Calculated properties

compound; symmetry; system; functional; remark; result; observed
orthorhombic Al1 Cu1 S4 Ti1; Imma; neutral titanium interstitial, 28-atom supercell, elemental reference states; PET-OMAD-S (machine-learned potential); -; formation enthalpy -0.98 eV; -
wurtzite-derived β-copper gallium oxide; -; -; r2SCAN meta-GGA; -; "lattice parameter along the a axis 5.348 Å; b-axis lattice constant 6.492 Å; c lattice constant 5.423 Å"; a = 5.46, b = 6.61, c = 5.274 Å (293 K, diffraction, on the paper's own axes)
Hf5S6Se4; C2/m; -; r2SCAN+D3(BJ); -; average spacing between adjacent layers 6.052 Å; -
monoclinic Ir1 O4 Sc1; P2_1/c; (001) face, film thickness 10.5 Å; HISS; doubtful; computed bandgap 0.43 eV; -
monoclinic Ag1 Al4 Ba2 Mg1; C2/m; -; DFT (PBEsol); -; bulk elastic modulus 39 GPa; -
triclinic Br5 Cl1 K1 Mg1 Sb1; P1; -; DFT (PBEsol); -; static dielectric constant κ 9.2; -
Ca2Pd4InSn; P-3m1; (10-10) surface, 7.9 Å film; HSE06 hybrid DFT; -; computed bandgap 0.00 eV; -
double perovskite Ba2YMoO6; -; -; HSE06 hybrid DFT; -; computed bandgap 0.00 eV; -
monoclinic C3 Ga1 N1 Si3; Pm; substitutional zinc impurity at the gallium site, sublattice concentration 1/4; DFT (PBEsol); doubtful; "net μ_spin per cell 0.429 μB; maximum spin magnetic moment on a single atom 0.079 μB"; -
CaZr2Zn6; P6/mmm; neutral Zr vacancy, 27-atom cell; revTPSS; -; DOS within ~0.4 eV of EF 0.705 states/eV per atom; -
monoclinic Al1 Ga3 In1 P5; Cm; -; r2SCAN meta-GGA; doubtful; average electron effective mass 0.38 m₀; -
tetragonal Cd2 Ge1 Se4; I-42m; (101) face, film thickness 10.5 Å; DFT (PBEsol); -; surface formation energy 0.28 J/m^2; -